Benchmark for C6H3Br3N2 (Pca21)

### Volume
| source | value | notes |
|---|---|---|
| r²SCAN+rVV10 | 14.91 Å³/atom | calculated |
| lab | 15.49 Å³/atom | 173 K, diffraction |